Simulation summary

Crystal  Symmetry  Case  measured  Theory  Electron work function [eV]
MnFe2Co(100) surface  I4/mmm  -  -  r²SCAN  4.48
RbSc2B2O2(0001) surface  P-6m2  -  -  r²SCAN  2.60
Rh2SnAs(010) surface  P2_1/c  -  -  r2SCAN+rVV10  4.68
Rh2InAl(001) surface  P4/mmm  -  -  r²SCAN  3.90
Hf2Zr6N(10-18) surface  P-3m1  -  -  r²SCAN  3.42
CaNdSc4O8(010) surface  P2_1/c  -  -  r²SCAN  3.35
V5B12(001) surface  C2/m  -  -  r²SCAN  6.53
Sc2InB3(0001) surface  P-3m1  -  -  r²SCAN  4.44
ZrNiSn  Pnma  (101) surface  -  r²SCAN  4.24
Li4Pt21Cu14(001) surface  C2/m  -  -  r²SCAN  5.68
Ta5Ru6Sn(121) surface  P2/m  -  -  r²SCAN  4.50
HfTa3Ni2(110) surface  Fmm2  no spin  -  r²SCAN  4.14
Fe3Ga4(110) surface  C2/m  -  -  r²SCAN  4.48
VPtB3(170) surface  Cmcm  -  -  GGA-PBEsol  5.16
CrB-type HfAl  Cmcm  (021) surface  -  r²SCAN  4.48
SmMnSi2(150) surface  Cmcm  -  -  r²SCAN  3.81
RhO2  Pnma  (001) surface  -  r2SCAN+rVV10  6.60
AgHgAl  P-3m1  (10-12) surface  -  r²SCAN  4.21
VNi2Be(10-12) surface  P6_3/mmc  no spin  -  GGA-PBEsol  4.54
Nb6O(100) surface  P4_2/mnm  -  -  r²SCAN  4.41
YZr3N4(01-15) surface  R-3m  -  -  r²SCAN  2.37
LuGa3(0001) surface  P6_3/mmc  -  -  r²SCAN  4.29
Th3Pd2Ge4  C2/m  (112) surface  -  r²SCAN  3.63
MnFeAl2(110) surface  I4/mmm  -  -  r²SCAN  4.14
CoGeAs  P21/c  (010) surface  -  r²SCAN  4.54
Ta4N3  R-3m  (10-14) surface  -  r²SCAN  4.03
NaLu6Pt7(11-20) surface  R-3  -  -  r²SCAN  3.22
Bi5Te4Se2Cl2(0001) surface  R-3m  -  -  r2SCAN+rVV10  5.14
Ti2ZnO(10-11) surface  P6_3/mmc  -  -  r²SCAN  3.84
BaB6(100) surface  Pm-3m  -  work function 3.4 eV ((100) face, 300 K, field-emission retarding potential)  r2SCAN+rVV10  2.51
Ti3BN(023) surface  Cmcm  -  -  GGA-PBEsol  4.37
BiSe2(01-12) surface  P-3m1  -  -  r2SCAN+rVV10  5.12